Calculated properties

InAlN2 [No. 156] by PET-OMat-S (machine-learned potential) (remark: without LO-TO splitting) => highest phonon wavenumber at q = 0 (without LO–TO splitting) 694 cm-1
TaWC2 [No. 123] by SevenNet-l3i5 (machine-learned potential) => V/N 10.9 Å3/atom
Y2InN3 [No. 71] by PBE => Debye temperature ΘD from the average sound velocity 514.9 K
cubic strontium titanium oxide, +1% biaxial strain in the (001) plane by PET-OMAD-S (machine-learned potential) => V/N 11.9 Å3/atom [measured: unstrained SrTiO3 (Pm-3m): volume = 11.85 Å³/atom (diffraction)]
Li2TaNbO6 [R3], +2.4% uniaxial strain along [1-100] by PET-OMAD-S (machine-learned potential) => total energy per atom referenced to zero strain 3.199 meV/atom, σ_uniaxial (tensile > 0) 4.007 GPa
TiHf3C3N [No. 160] by PBEsol => V/N 11.5 Å3/atom
In3P2As [No. 8], Cm order with 44% unlike pairs by PBEsol+D3 => total energy with respect to the Cm configuration with 50% unlike-atom pairs 1.850 meV/atom
SrCa [No. 221] by LDA (remark: doubtful: it includes the strain energy of another functional's geometry) => ΔE relative to Pmma 1.06 meV/atom
PbZnTe2 [No. 156] by optB86b-vdW => V/N 36.3 Å3/atom
W3MoS4Se4 [Cm], +1.6% biaxial strain in the (100) plane by PBE+D3(BJ) => hole eff. mass (directional harmonic avg.) 0.710 m0, total energy per atom referenced to zero strain 7.260 meV/atom, mean in-plane stress σ∥ (positive = tensile) 3.912 GPa
WMoTe4 [No. 187] by rev-vdW-DF2 (remark: doubtful) => hole eff. mass (directional harmonic avg.) 1.431 m0
TaMo3Se8 [No. 44], +0.5% biaxial strain in the (010) plane by GFN1-xTB (tight binding) => theoretical band-gap energy 0.00 eV
niobium(III) nitride (NbN) [No. 109], -1.5% biaxial strain in the (001) plane by PBE => strain perpendicular to the (001) plane 0.707 %
Au3PdSb [No. 10] by LDA => DOS within ~0.2 eV of EF 0.408 states/eV per atom
1T-hafnium(IV) selenide [No. 164], +2% biaxial strain in the (0001) plane by HSE06@PBE => theoretical lowest direct bandgap 2.164 eV [measured: unstrained HfSe2 (1T, P-3m1): smallest direct gap = 2.02 eV (reflectivity)]
indium(II) sulfide (InS) [No. 194] by PBE+D3(BJ) => ΔHf -0.59 eV atom⁻¹ [measured: InS (Pnnm): formation enthalpy = -138.1 kJ/mol (298.15 K)]
TaNbO4 [No. 47], +0.5% uniaxial strain along [010] by PBEsol => theoretical band-gap energy 0.00 eV
c-elemental silicon by GW (G0W0 from PBE) => theoretical lowest direct bandgap 3.189 eV [measured: smallest direct gap = 3.35 eV (crystalline silicon, E0' transition)]
GaAlNSb [No. 187] by PET-OMAD-S (machine-learned potential) => V/N 20.3 Å3/atom
Ti4NbN5 [No. 166] by PBEsol => DOS within ~0.2 eV of EF 0.429 states/eV per atom
Sn4SeS3 [No. 221] by PBEsol => V/N 24.3 Å3/atom
InGaN2 [P3m1], at 4 GPa by PBE => volumetric strain -2.655 %
gallium mononitride (GaN) [No. 194] by WC => V/N 9.9 Å3/atom [measured: GaN (P63mc): volume = 11.52 Å³/atom (diffraction)]
AlBNP [P-6m2], -3% uniaxial strain along [11-20] by PBE+D3(BJ) => total energy per atom referenced to zero strain 15.89 meV/atom, σ_uniaxial (tensile > 0) -12.14 GPa
face-centered cubic aluminium by PET-OMat-S (machine-learned potential) => V/N 16.4 Å3/atom [measured: volume = 16.60 Å³/atom (diffraction)]
NbMoS2Se2 [No. 187] by GFN1-xTB (tight binding) => V/N 17.6 Å3/atom
tricobalt tetraselenide (Co3Se4) [No. 12] by PBEsol => V/N 15.3 Å3/atom [measured: volume = 16.29 Å³/atom (diffraction)]
Sn2S3Se [P3m1], -1% biaxial strain in the (0001) plane by PBE+D3(BJ) => cell parameter a 3.672 Å, cell length c 11.85 Å, D_calc 4.952 g cm⁻³, mean nearest-neighbour distance 2.602 Å, smallest first-neighbour distance of tin 2.582 Å, first-shell Sn bond distance (max.) 2.679 Å
Co2Ni2SiGe [No. 6], +1.5% uniaxial strain along [001], other dimensions held by PBE (remark: doubtful) => DOS within ~0.4 eV of EF 0.801 states/eV per atom
pyrite-type ruthenium(IV) sulfide [No. 205], -4.5% uniaxial strain along [111], other dimensions held by PBE => mean nearest-neighbour distance 2.221 Å, smallest first-neighbour distance of ruthenium 2.308 Å, first-shell Ru bond distance (max.) 2.355 Å
In2GaAlO4 [P-3m1] by PBEsol (remark: doubtful: the k-mesh, or the interpolation on it, may be too coarse) => G_Hill 85.42 GPa, polycrystalline Young's modulus (Hill) 216.1 GPa, second-order elastic constant C11 289.0 GPa, second-order elastic constant C12 88.26 GPa, second-order elastic constant C13 53.77 GPa, second-order elastic constant C33 416.8 GPa
SnSi3O8 [No. 5], +3% uniaxial strain along [010], other dimensions held by PBE => theoretical band-gap energy 3.62 eV